First-principles data

1. palladium gold arsenide Pd6Au5As (space group Immm): r2SCAN mean atomic volume 16.1 A^3/atom
2. V-Ir-Pd compound VIr2Pd (space group Amm2): r2SCAN mean atomic volume 13.9 A^3/atom
3. potassium lutetium tantalum chloride KLuTa6Cl18 (space group R3): r2SCAN mean atomic volume 24.5 A^3/atom
4. Mn3C (space group P6322): r2SCAN mean atomic volume 11.7 A^3/atom
5. Ca-Ni-Sn compound CaNi2Sn (space group R-3m): r2SCAN mean atomic volume 19.8 A^3/atom
6. Ni-Au-Zn compound Ni4AuZn3 (space group Pmma): r2SCAN mean atomic volume 12.2 A^3/atom
7. Ni-Rh-Zn compound NiRh4Zn (space group C2/m): r2SCAN mean atomic volume 13.2 A^3/atom
8. LaPd2SbAs (space group P4/nmm): r2SCAN mean atomic volume 21.4 A^3/atom
9. Na2Hf(PO4)2 (space group P-3): r2SCAN mean atomic volume 13.9 A^3/atom
10. Ag2Ga4Al (space group R-3m): r2SCAN mean atomic volume 17.3 A^3/atom
11. strontium gold zinc germanide Sr2Au4Zn3Ge (space group P-4m2): r2SCAN mean atomic volume 21.3 A^3/atom
12. barium indium phosphide BaIn2P2 (space group P2/m): r2SCAN+rVV10 mean atomic volume 27.5 A^3/atom; vs lab value: BaIn2P2 (P21/m): volume = 26.92 Å³/atom (90 K, diffraction)
13. Dy-Cu-Ga compound Dy2Cu12Ga5 (space group R-3m): r2SCAN mean atomic volume 14.2 A^3/atom
14. Pd-Au-In compound PdAu3In2 (space group C2/m): r2SCAN mean atomic volume 18.9 A^3/atom
15. tungsten chromium boride WCr3B4 (space group Imm2): r2SCAN mean atomic volume 8.9 A^3/atom
16. cesium thallium bromide Cs2TlBr3 (space group C2/m): r2SCAN+rVV10 mean atomic volume 43.0 A^3/atom
17. rhodium vanadium sulfide RhV4S8 (space group P-1): r2SCAN mean atomic volume 17.0 A^3/atom
18. LaSCl (space group P21/c): r2SCAN+rVV10 mean atomic volume 28.6 A^3/atom; vs lab value: LaSCl (Pbcm): volume = 28.01 Å³/atom (diffraction)
19. Ba-La-Au compound BaLaAu2 (space group P2_1/m): r2SCAN mean atomic volume 30.1 A^3/atom
20. Na2InSnCl5 (space group Cmc21): r2SCAN+rVV10 mean atomic volume 27.7 A^3/atom
21. CaIrP (space group I41md): r2SCAN mean atomic volume 19.1 A^3/atom
22. Cu-Ag-Zn compound CuAgZn (space group Imm2): r2SCAN mean atomic volume 14.1 A^3/atom
23. Ca-Ag-Ga compound CaAgGa4 (space group Cmcm): r2SCAN mean atomic volume 19.4 A^3/atom
24. MnRh2Pt (space group P4/mmm): r2SCAN mean atomic volume 14.1 A^3/atom